First-principles data

Compound & Space group & System & Method & Remark & Result & lab value \\
\hline
Pd₂K₃H₁₀ & P4/mmm, #123 & - & a learned potential, which relaxed it where DFT didn't & - & volume after relaxation with a machine-learning potential only 14.52 Å3/atom; formation energy (MLIP relaxation, no DFT) -0.105 eV atom⁻¹; energy above hull after MLIP-only relaxation 117 meV per atom & - \\
Sn₂BaBrF₅ & P4mm, #99 & - & DFT-r2SCAN & - & formation energy per atom -2.76 eV atom⁻¹ & - \\
VFeLi₂O₄ & P1, #1 & - & r2SCAN+U & - & formation energy per atom -2.21 eV atom⁻¹ & - \\
LaTlTe₂ & R3̄m, #166 & - & DFT-HSE06 & - & calculated E_g (direct) 2.18 eV & - \\
Cs3LiAg2Te3 & Cmcm & - & DFT-r2SCAN & - & electronic contribution to the dielectric constant 5.08 & - \\
Tl2WO3(TeO3) & R3m & - & r2SCAN, static, by perturbation theory & - & powder-averaged static SHG coefficient 9.43 pm/V; largest zero-frequency second-harmonic coefficient d for co-polarized fields 12.43 pm/V & - \\
Th₂SiN₄ & Fddd, #70 & - & DFT-r2SCAN & - & D_calc 8.67 g cm⁻³; E_compound − E_competing phases 38 meV per atom; atomisation energy per atom 6.72 eV atom⁻¹ & - \\
K3NaBe2F8 & P-3m1 & - & DFT-r2SCAN & without LO-TO splitting & ω_max(Γ) 941 cm^-1 & - \\
Sc3SnC & Pm-3m & - & r2SCAN, from the optical spectrum & - & Drude plasma frequency 2.99 eV & - \\
PON & Pna21 & - & DFT-r2SCAN & - & formation energy per atom -1.28 eV atom⁻¹ & PON (alloy, I-42d): formation enthalpy -371.7 kJ/mol (298 K, high-temperature solution calorimetry in sodium molybdate melt) \\
rock salt zirconium(IV) carbide & - & - & PBEsol, harmonic & - & lowest zone-centre optic phonon wavenumber calculated with PBEsol (negative when imaginary) 441 cm^-1; highest zone-centre vibrational frequency in PBEsol neglecting LO–TO splitting 441 cm^-1; PBEsol-calculated frequency of the lowest-lying cell-doubling phonon (negative for an unstable mode) 190 cm^-1; PBEsol frequency of the most unstable phonon mode (negative, or 0 if no mode is unstable) 0 cm^-1; PBEsol highest phonon frequency ω_max 665 cm^-1; PBEsol mean phonon frequency ⟨ω⟩ 378 cm^-1 & zone-centre TO phonon 13 THz (zone-centre optical mode, TO and LO not distinguished) \\
VH & I-4m2 & - & DFT-r2SCAN & - & maximum magnetic moment on an individual atom 1.05 μ_B; magnetic polarization J 0.00 T; unsigned degree of spin polarisation at E_F 0.0 %; FM stabilisation energy against the most favourable competing order -348 meV per magnetic atom & - \\
Zn4TeCl6 & R3 & - & r2SCAN+rVV10 & - & magnetic moment 0.00 μB per atom & - \\
LaB₂C₂ & P4/mbm, #127 & - & PBEsol, quasi-harmonic to first order & - & direction-averaged linear CTE at 300 K from PBEsol 5.2 ppm/°C; average linear thermal expansion coefficient from 300 to 1000 K calculated with PBEsol 6.5 ppm/°C; mode-averaged Grüneisen parameter at 300 K calculated with the PBEsol functional 1.12; PBEsol thermal pressure coefficient at 300 K 2.39 MPa/K; coefficient of linear thermal expansion parallel to the a axis at 300 K calculated with PBEsol 1.0 ppm/°C; b-axis coefficient of thermal expansion α_b at 300 K calculated with PBEsol 1.0 ppm/°C & - \\
RhYH₃ & Cmcm, #63 & wavelength: 633, thickness: 10 & DFT-r2SCAN & - & minimum plasma energy over polarizations 0.62 eV; principal plasma energy ratio ħω_p,mid/ħω_p,max 0.09; spectral reflectance at 633 nm 57 %; negative of the ratio of the real to the imaginary part of the permittivity at 633 nm 0.00; CIELAB lightness 76; redness (a*) 2 & - \\
GaZn₂Te₂Cl₃ & Cm, #8 & - & r2SCAN+rVV10 & - & magnetic moment 0.00 μB per atom & - \\
ordered Mg₀.₅Zn₀.₅ & Pmma, #51 & - & DFT-r2SCAN & - & magnetic moment 0.00 μB per atom & - \\
BiAsS₃ & P2₁2₁2₁, #19 & temperature: 300 & Boltzmann equation in PET-MAD, on a structure that the potential relaxed and DFT didn't & - & relative weight of the Wigner coherence term in κ_lat at 300 K (BTE with an ML interatomic potential) 25 %; fractional four-phonon scattering rate Γ_4/Γ_tot of heat-carrying phonons at 300 K from the Boltzmann transport equation (BTE) using an ML interatomic potential 8 %; κ-weighted median phonon MFP (MLIP, BTE, 300 K) 11.3 nm & - \\
Pd₃SrP & P4mm, #99 & - & DFT-r2SCAN & - & D_calc 7.70 g cm⁻³; E_compound − E_competing phases 15 meV per atom; atomisation energy per atom 4.34 eV atom⁻¹; electronic density of states at the Fermi level N(E_F) 0.36 per eV per atom & - \\
Zn₃Li₄Ge & P4̄m2, #115 & wavelength: 633, thickness: 10 & DFT-PBEsol & - & minimum plasma energy over polarizations 5.54 eV; principal plasma energy ratio ħω_p,mid/ħω_p,max 1; spectral reflectance at 633 nm 42 %; negative of the ratio of the real to the imaginary part of the permittivity at 633 nm 0.09; CIELAB lightness 69; redness (a*) 4 & - \\
AlLuLi₂C₂ & P3m1, #156 & - & r2SCAN+rVV10 & - & average volume per atom 10.7 Å3/atom & - \\
NaCl-type gallium monotelluride & - & - & linear response in PBEsol & - & electron-phonon interaction constant λ 0.62 & - \\
PtGeO4 & Fdd2 & - & DFT-r2SCAN & - & D_calc 9.09 g cm⁻³; atomisation energy per atom 4.71 eV atom⁻¹ & - \\
ordered Rb₀.₅K₀.₅Br₃ & P2/m, #10 & - & DFT-r2SCAN & - & formation energy per atom -1.04 eV atom⁻¹ & - \\